DFT results

crystal	space group	system	theory	result	experimental value
CuGaSSe	Cc	-0.75% biaxial strain parallel to (001)	HSE06+D3(BJ)-ATM	theoretical E_g (direct) 1.561 eV	unstrained CuGaSSe (I-42d): band gap = 2.08 eV (experimental value quoted from Samanta)
PdIr3GeSi	Pmma	at 9 GPa	PBE	maximum first-shell bond length around germanium 2.774 angstrom; ΔV/V -3.649 %	-
Sr3MgPtO6 (strontium magnesium platinum oxide)	R-3c	uniaxially strained by -1.6% along [1-100]	revPBE	theoretical band gap E_g 2.85 eV	-
HfSi2O6	C2	-	PBE	VRH shear modulus G 23.10 GPa; isotropic Young's modulus in the Voigt–Reuss–Hill (VRH) scheme 54.25 GPa	-
Sn5S2Se2Te	R-3m	-	PBEsol	volumetric mass density 6.002 g/cm^3; avg. NN distance r_NN 2.943 angstrom; lattice constant a 4.201 angstrom; length of lattice vector c 51.21 angstrom; mean bond length between the Sn site and its 6 nearest neighbours 2.968 angstrom	-
Ni7Si4	P-6m2	-	r2SCAN	DOS within ~0.4 eV of E_F 0.458 states/eV per atom	-
Pb3SnS2Se2	Pmmm	uniaxially strained by -3% along [100]	revPBE	E(ε) − E(0) 4.761 meV atom⁻¹; stress along the uniaxial loading direction (positive for tension) -1.748 GPa	-
HfTaN2 (hafnium tantalum nitride)	Amm2	uniaxially strained by +3% along [001]	PET-OMat-S (machine-learned potential)	mean atomic volume 11.3 A^3/atom	-
ZrTiSi4 (zirconium titanium silicide)	Amm2	-	r2SCAN	DOS within ~0.2 eV of E_F 0.211 states/eV per atom	-
In2AsSb	P-4m2	at the lattice parameters of In2PSb	LDA	bulk modulus B 66 GPa	-
hexagonal La2O3	P-3m1	+2.25% shear strain between [1-100] and [11-20]	PBEsol	lowest zone-center optical phonon frequency (negative if imaginary) 103.6 cm-1	-
Ti3ZrNb2N6 (titanium zirconium niobium nitride)	P3m1	at 8 GPa	PBE	DOS within ~0.4 eV of E_F 0.425 states/eV per atom	-